Computed values

Q: What does PBEsol give for the cadmium telluride (1 1 0) surface (18.4 Å thick layer)?
A: The mean distance to the closest neighbouring atom is 2.775 Å, the distance between the top and bottom atomic planes of the slab is 16.48 Å and the minimum interatomic distance is 2.750 Å.

Q: What does PBEsol give for MgCd4O5 [Cm]?
A: The cell volume per atom is 15 Å³/atom.

Task: estimate the PBE result for the (10-10) face of cadmoselite (cadmium selenide) (11.4 Å thick layer).
Answer: E_vac − E_CBM 4.6 eV
Experimentally, CdSe (P63mc) has an electron affinity of 4.95 eV (approximate value).

Q: What does PBE give for the rhombohedral GaInNSb (11-20) surface [R3m, rhombohedral] (7.7 Å thick layer)?
A: The IP is 4.4 eV.

Q: What does LDA give for a two-dimensional structure of orthorhombic Mo3O12W [Amm2, orthorhombic] (N = 2 layers)?
A: The cleavage energy is 0.5 J/m².

Task: estimate the PBEsol result for the full-Heusler Co2SnZr (1 1 0) surface (4.4 Å thick layer).
Answer: mean distance to the closest neighbouring atom 2.442 Å, distance between the top and bottom atomic planes of the slab 2.407 Å and minimum interatomic distance 2.388 Å

Task: estimate the PBEsol result for trigonal MgO4Zn3 [P3m1, trigonal].
Answer: calculated widest DOS gap near the Fermi level E_F 1.070 eV and calculated E_gap (HOMO-LUMO) 1.070 eV
As measured, Mg0.25Zn0.75O (alloy, wurtzite, P63mc) has a band gap of 3.8 eV (film, 300 K, optical absorption).

Task: estimate the WC result for a (001) film of RhCo2 (about 12 Å thick ({110} on the underlying cubic axes)).
Answer: net magnetic moment μ 1.3 μB per atom

Q: What does SCAN give for a Sn-on-Si substitution in orthorhombic CHf2Si [Imm2, orthorhombic] (25% Sn-doped)?
A: The mean density of states in a window of roughly ±0.4 eV centred on E_F is 0.587 states/eV per atom.

Task: estimate the LDA result for alpha-TiNBr [Pmmn].
Answer: calculated bandgap energy 0.4 eV

Q: What does vdW-DF give for a Nb-on-Ta substitution in trigonal Se4SnTa [P-3m1, trigonal] (25% Nb-doped) (remark: doubtful)?
A: The mean density of states in a window of roughly ±0.4 eV centred on E_F is 0.556 states/eV per atom.

Q: What does PBEsol give for the L10 FeNi (1 1 0) surface (8.7 Å thick layer)?
A: The net magnetic moment μ is 1.7 μB per atom.

Task: estimate the SevenNet-0+D3(BJ) (machine-learned potential) result for a sheet of NbS2Cl2 [C2/m] (1 layer).
Answer: ΔH_f -1.1 eV per atom

Task: estimate the PET-OMat-S (machine-learned potential) result for Mg5S3Se2 [R3m].
Answer: cell volume per atom 25 Å³/atom

Q: What does LDA give for the monoclinic zirconium titanate (0 0 1) surface [C2/m, monoclinic] (14.4 Å thick layer)?
A: The E_vac − E_CBM is 3.7 eV.

Q: What does HSE03 give for tetragonal Ga2Th [I41/amd, tetragonal] (+1.6% biaxial strain in the (001) plane)?
A: The calculated E_gap (HOMO-LUMO) is 0.000 eV.